Calculated properties

YIr2Al3 (P6/mmm) / HSEsol / density of states within about 0.2 eV of the Fermi level 0.439 states/eV per atom
TlAsSe2 (R3m) / LDA / energy of formation -0.2 eV per atom
Nb (Im-3m), -1.5% uniaxial strain along [001] / PBEsol / density of states within about 0.2 eV of the Fermi level 1.505 states/eV per atom / mean Fermi velocity 5.654 10⁵ m/s / Drude plasma energy (mean over directions) 9.454 eV / Drude plasma energy (in the basal plane) 9.389 eV / Drude plasma energy (along c) 9.581 eV / resistivity times mean free path, ρλ (mean over directions) 3.818 10⁻¹⁶ Ω m² [experiment: unstrained Nb (Im-3m): plasma energy = 7.21 eV (from infrared Drude fit, optical), plasma energy = 7.91 eV (from infrared Drude fit, optical), product of resistivity and mean free path = 3.72 10⁻¹⁶ Ω m² (the material constant of Mayadas et al.)]
2H-WS2 (P63/mmc), -1.5% [1-100] uniaxial strain / GFN1-xTB (tight binding) (remark: doubtful: it relaxed to a cell whose proportions differ from the given one's by over 8%) / energy relative to the unstrained cell 2.438 meV/atom / uniaxial stress, positive in tension -3.089 GPa
CaH2 (P42/mnm) / PBEsol / computed smallest direct gap 2.546 eV
NaAgS (P4/nmm) / revTPSS / computed band gap 0.4 eV
ordered Ga0.2Al0.8N (I4/m) / LDA / computed band gap 3.2 eV
Cd2Sn2BiAs3 (C2) / PET-OMat-S+D3(BJ) (machine-learned potential) (remark: without LO-TO splitting) / top optical phonon 213 cm⁻¹
ordered In0.5Al0.5BP2 (Pm) / PBEsol / energy of formation 0.0 eV per atom
Ni6InSb (P-6m2) / PBEsol / density of states within about 0.4 eV of the Fermi level 0.889 states/eV per atom / shear modulus (Hill average) 72.48 GPa / Young's modulus (Hill average) 192.6 GPa / highest zone-centre vibration of the computed cell 272.1 cm⁻¹ / energy of mixing from Ni3In and Ni3Sb in the P63/mmc structure -24.04 meV/atom / Poisson's ratio (Hill average) 0.329
Au3N (Pm-3m) / HISS / lowest optical phonon at the zone centre (negative if imaginary) 41.28 cm⁻¹
BaPdNiGa (R3m) / HSE06 / volume 22 Å³ per atom
K2PdH2 (I4/mmm) / PBEsol / highest zone-centre vibration of the computed cell 1697 cm⁻¹
PdNiF6 (R-3), +1.5% shear, axes [0001] and [11-20] / HSE06 / net moment 0.2 μB per atom [experiment: unstrained PdNiF6 (LiSbF6 type, R-3): saturation moment per atom = 0.177 μB (4.2 K, magnetization vs 1/H)]
LaYSnSe (R3m) / r2SCAN / density of states within about 0.2 eV of the Fermi level 0.303 states/eV per atom / mean Fermi velocity 4.143 10⁵ m/s / Drude plasma energy (mean over directions) 2.159 eV / Drude plasma energy (in the basal plane) 2.294 eV / Drude plasma energy (along c) 1.860 eV / resistivity times mean free path, ρλ (mean over directions) 52.06 10⁻¹⁶ Ω m²
La2PtAg (P4/mmm) / TM / energy of formation -0.6 eV per atom